Crystal; Symmetry; experimental value; Functional; Plasma energy of the free electrons [eV]
ZrN (zirconium mononitride); P63/mmc, No. 194; ZrN (Fm-3m): plasma energy = 7.35 eV (film, 295 K, Drude-Lorentz fit to published optical spectra); r²SCAN+rVV10, from the optical spectrum; 2.38
Ca2Al3; Cmcm, No. 63; -; r²SCAN, from the optical spectrum; 4.71